{"compound": "hexagonal ZrO", "space_group": "P-62m", "system": "(10-11) surface, 10.4 Å film", "method": "hybrid DFT (HSE06)", "theoretical energy gap [eV]": 0.00}
{"compound": "AgGaSe2O8", "space_group": "C2/m", "method": "hybrid DFT (HSE06)", "theoretical energy gap [eV]": 3.26}
{"compound": "TiV5", "space_group": "Cmmm", "system": "(100) surface, 6.4 Å film", "method": "DFT-PBEsol", "theoretical energy gap [eV]": 0.00}
{"compound": "molybdenum diarsenide(010) surface", "space_group": "C2/m", "system": "8.2 Å thin film", "method": "hybrid DFT (HSE06)", "theoretical energy gap [eV]": 0.00, "lab value": "bulk MoAs2 (C2/m): band gap 0 eV (a metal, no gap)"}
{"compound": "cubic perovskite barium stannate", "method": "mTASK", "theoretical energy gap [eV]": 2.38, "lab value": "band gap 3.1 eV (perovskite)"}
{"compound": "MnFe4PtNi2(010) surface", "space_group": "Cm", "system": "6.8 Å thin film", "method": "DFT-PBEsol", "theoretical energy gap [eV]": 0.00}
{"compound": "Al2SeS2", "space_group": "Cc", "method": "SCAN", "theoretical energy gap [eV]": 2.65}
{"compound": "YCo2Ga2(100) surface", "space_group": "I4/mmm", "system": "8.0 Å thin film", "method": "DFT (LDA)", "theoretical energy gap [eV]": 0.00}
{"compound": "CoNi5(11-20) surface", "space_group": "P-6m2", "system": "6.1 Å thin film", "method": "DFT-PBEsol", "theoretical energy gap [eV]": 0.00}
{"compound": "Mn3ReAl2", "space_group": "Amm2", "method": "DFT (LDA)", "theoretical energy gap [eV]": 0.00}
{"compound": "Al2BP3", "system": "film, in (100) orientation,, approximately 7 Å thick, indexed in the unit cell of the ordered structure", "method": "hybrid DFT (HSE06)", "theoretical energy gap [eV]": 1.60}
{"compound": "germanium selenide", "space_group": "R-3m", "system": "two-dimensional (2D) nanosheet, 4-layer", "method": "hybrid DFT (HSE06)", "theoretical energy gap [eV]": 0.61, "lab value": "GeSe (Pnma): band gap 1.26 eV (nanostructure, 4 layers, diffuse reflectance)"}